Computed values

We ran HSE06@PBE on HfPt2Se6 in C2/m and found that its calculated band gap is 0.55 eV.
When SiO2 (silica) in C2/c, no. 15 (+1.6% biaxial strain in the (010) plane) is calculated with non-SCC DFTB (tight binding), the energy relative to the unstrained cell is 2.225 meV/atom and the mean in-plane stress, positive in tension is 1.583 GPa.
In experiments on TiO2 (P42/mnm) at ambient pressure, the volume is 10.41 Å³/atom (diffraction). When TiO2 (titanium dioxide) in P3121, no. 152 (at 5 GPa) is calculated with DFT (PBE), the volume is 14.5 Å³/atom.
When Nb3MoN4 (niobium molybdenum nitride) in Pm-3m, no. 221 is calculated with r2SCAN meta-GGA (remark: doubtful), the density of states within about 0.2 eV of the Fermi level is 0.518 states/eV per atom.